DFT results

[DFT-PBEsol] ordered Hf0.5Ti0.5O2 [Pmn21] (remark: doubtful: it includes the strain energy of another functional's geometry): enthalpy of formation = -3.28 eV atom⁻¹ [lab value: HfTiO4 (orthorhombic alpha-PbO2 type, disordered, Pbcn): formation enthalpy = -2034 kJ/mol (powder, 298 K, oxide-melt solution calorimetry with tabulated oxide enthalpies)]